At the r2SCAN+D3(BJ)-ATM level, the (100) TiVO4 surface (space group Pmma, orthorhombic) (d_slab = 7.6 Å) shows a density of states within about 0.2 eV of the Fermi level of 0.152 states/eV per atom and a spin polarisation near the Fermi level of 99.98 %. According to DFT (PBEsol), the (10-10) surface of MgCuSb (space group P63mc) (3.7 Å film) has a density of states within about 0.2 eV of the Fermi level of 0.256 states/eV per atom. According to HSE12s, a (010) film of W5Ag (~14 Å slab cut parallel to {100} of the cubic parent structure, with Re occupying the outermost W sites) has a density of states within about 0.2 eV of the Fermi level of 0.660 states/eV per atom. At the WC level, the (100) LiVF4 surface (space group Cmmm, orthorhombic) (d_slab = 9.6 Å) shows a density of states within about 0.2 eV of the Fermi level of 0.678 states/eV per atom, a spin polarisation near the Fermi level of 100 % and a largest spin moment on one atom of 2.089 μB. According to HSE06 hybrid DFT, the (110) CaY2Pd surface (space group P4/mmm, tetragonal) (d_slab = 10.0 Å) (remark: doubtful) has a density of states within about 0.2 eV of the Fermi level of 0.730 states/eV per atom. According to r2SCAN+SOC, the (11-20) Sc2Zr3Zn2 surface (space group R3m, rhombohedral) (d_slab = 7.2 Å) has a density of states within about 0.2 eV of the Fermi level of 1.202 states/eV per atom. At the r2SCAN+rVV10 level, the (100) YRu2GeSi surface (space group I4mm, tetragonal) (d_slab = 4.2 Å) shows a density of states within about 0.2 eV of the Fermi level of 0.836 states/eV per atom. At the r2SCAN meta-GGA level, ScRu2P2 (space group I4/mmm, tetragonal) shows a density of states within about 0.2 eV of the Fermi level of 0.365 states/eV per atom. According to DFT (PBEsol), the (010) Zr3Ti2TaN6 surface (space group C2/m, monoclinic) (d_slab = 9.4 Å) has a density of states within about 0.2 eV of the Fermi level of 0.424 states/eV per atom. According to DFT (PBEsol), Nb3VGa2C2 (space group P3m1, trigonal) has a density of states within about 0.2 eV of the Fermi level of 0.476 states/eV per atom, a shear modulus (Hill average) of 117.3 GPa, a Young's modulus (Hill average) of 291.8 GPa, an elastic constant C11 of 335.1 GPa, an elastic constant C12 of 95.94 GPa and an elastic constant C13 of 138.9 GPa. According to HSE06+D3(BJ), a sheet of NiI3 (space group R-3, rhombohedral) (2 ML) (remark: doubtful: the cells may differ in a second way, such as a distortion that only some of them made, so their differences needn't come from the stated change) has a density of states within about 0.2 eV of the Fermi level of 0.406 states/eV per atom. At the DFT (PBEsol) level, the (11-20) surface of CoPt2Ni4 (space group R3m) (6.5 Å film) shows a density of states within about 0.2 eV of the Fermi level of 1.506 states/eV per atom, a spin polarisation near the Fermi level of -68.35 % and a largest spin moment on one atom of 1.997 μB. At the HSE06 hybrid DFT level, a sheet of CrSb3S8 (space group R-3m, rhombohedral) (1L nanosheet) shows a density of states within about 0.2 eV of the Fermi level of 0.218 states/eV per atom, a spin polarisation near the Fermi level of -8.99 % and a largest spin moment on one atom of 2.768 μB. According to HISS, UPdSn (space group P63/mmc) has a density of states within about 0.2 eV of the Fermi level of 0.272 states/eV per atom, a spin polarisation near the Fermi level of -7.54 % and a largest spin moment on one atom of 2.505 μB. Measurements on UPdSn (antiferromagnetic phase, P63mc) find an ordered moment of 2 μB (for U). At the r2SCAN+SOC level, TaWN (space group P4/nmm, tetragonal) shows a density of states within about 0.2 eV of the Fermi level of 0.245 states/eV per atom. According to HSE06 hybrid DFT, the (110) Mg2ZrTi surface (space group P4mm, tetragonal) (d_slab = 6.3 Å) has a density of states within about 0.2 eV of the Fermi level of 0.892 states/eV per atom. According to r2SCAN meta-GGA, ScInO (space group R-3m) has a density of states within about 0.2 eV of the Fermi level of 0.329 states/eV per atom. According to r2SCAN meta-GGA, the (100) surface of YPd2Ga (space group Pnma) (7.3 Å film) (remark: doubtful) has a density of states within about 0.2 eV of the Fermi level of 0.599 states/eV per atom. According to vdW-DF-cx, the (110) surface of TiVC (space group I41md) (6.4 Å film) has a density of states within about 0.2 eV of the Fermi level of 0.912 states/eV per atom. At the DFT (PBEsol) level, the (11-20) Ru3RhPt2 surface (space group P3m1, trigonal) (d_slab = 5.4 Å) shows a density of states within about 0.2 eV of the Fermi level of 1.653 states/eV per atom. At the DFT-LDA level, the (001) Ta5NbMo6 surface (space group Immm, orthorhombic) (d_slab = 6.8 Å) shows a density of states within about 0.2 eV of the Fermi level of 1.102 states/eV per atom. According to HSE06 hybrid DFT, the (10-10) Ti2NiAl3 surface (space group P63/mmc, hexagonal) (d_slab = 13.2 Å) has a density of states within about 0.2 eV of the Fermi level of 0.287 states/eV per atom, a spin polarisation near the Fermi level of -26.72 % and a largest spin moment on one atom of 1.174 μB. At the AM05 level, the (101) Sr6Sb3O2 surface (space group I4/mmm, tetragonal) (d_slab = 4.9 Å) shows a density of states within about 0.2 eV of the Fermi level of 0.705 states/eV per atom. According to DFT-LDA, In3NSb2 (space group I-4m2, tetragonal) has a density of states within about 0.2 eV of the Fermi level of 0.314 states/eV per atom.